[r2SCAN+rVV10] Sc2VTe4 in Cm (remark: without LO-TO splitting): top optical phonon = 274 cm-1
[r2SCAN+U] Sr₄FeSbO₈ in #65 (remark: has imaginary modes; without LO-TO splitting): top optical phonon = 777 cm-1
[r2SCAN+U] Mg2MnMoO6 in P1 (remark: without LO-TO splitting): top optical phonon = 727 cm-1
[r2SCAN+U] FeIn2AlO6 in R3 (remark: without LO-TO splitting): top optical phonon = 670 cm-1
[r2SCAN+rVV10] rocksalt RbCl (remark: without LO-TO splitting): top optical phonon = 127 cm-1; vs lab value: RbCl (Fm-3m): highest zone-centre phonon = 118 cm⁻¹ (film, far-infrared transmission)
[r2SCAN+rVV10] K3Ag3As2 in R-3m (remark: without LO-TO splitting): top optical phonon = 242 cm-1
[r2SCAN+rVV10] Ba₂SiS₄ in #62 (remark: without LO-TO splitting): top optical phonon = 558 cm-1
[DFT (r2SCAN)] TiGeO₄ in #14 (remark: without LO-TO splitting): top optical phonon = 822 cm-1
[r2SCAN+U+rVV10] In₂CrTiF₈ in #2 (remark: without LO-TO splitting): top optical phonon = 567 cm-1
[DFT (r2SCAN)] Cs₂B₁₂Cl₁₂ in #148 (remark: without LO-TO splitting): top optical phonon = 1053 cm-1
[r2SCAN+U] CaFeP2O7 in P-1 (remark: without LO-TO splitting): top optical phonon = 1172 cm-1
[r2SCAN+U] Sr₂FeOsO₆ in #225 (remark: has imaginary modes; without LO-TO splitting): top optical phonon = 814 cm-1
[DFT (r2SCAN)] Zn2TiO4 in Imma (remark: has imaginary modes; without LO-TO splitting): top optical phonon = 688 cm-1; vs lab value: Zn2TiO4 (alloy, Fd-3m): highest zone-centre phonon = 721 cm⁻¹ (295 K, polarized Raman)
[DFT (r2SCAN)] Zr₆O₁₁ in #25 (remark: without LO-TO splitting): top optical phonon = 660 cm-1
[DFT (r2SCAN)] Na2Ta4O11 in R-3c (remark: without LO-TO splitting): top optical phonon = 892 cm-1
[r2SCAN+U] SrLaMnSnO₆ in #1 (remark: without LO-TO splitting): top optical phonon = 703 cm-1
[DFT (r2SCAN)] SrGeRuO₅ in #15 (remark: without LO-TO splitting): top optical phonon = 830 cm-1
[DFT (r2SCAN)] CoScTe in #216 (remark: without LO-TO splitting): top optical phonon = 252 cm-1
[r2SCAN+rVV10] SiNF in #31 (remark: without LO-TO splitting): top optical phonon = 1028 cm-1
[r2SCAN+U] FeInCrF6 in C2 (remark: has imaginary modes; without LO-TO splitting): top optical phonon = 511 cm-1
[r2SCAN+U] Ca₄MnFe₃O₁₀ in #14 (remark: without LO-TO splitting): top optical phonon = 734 cm-1
[DFT (r2SCAN)] CuZn₃InS₅ in #1 (remark: without LO-TO splitting): top optical phonon = 347 cm-1
[DFT (r2SCAN)] AgTa(AsO4)2 in P-3m1 (remark: has imaginary modes; without LO-TO splitting): top optical phonon = 1051 cm-1
[DFT (r2SCAN)] La₂CuTi₃O₁₀ in #119 (remark: has imaginary modes; without LO-TO splitting): top optical phonon = 792 cm-1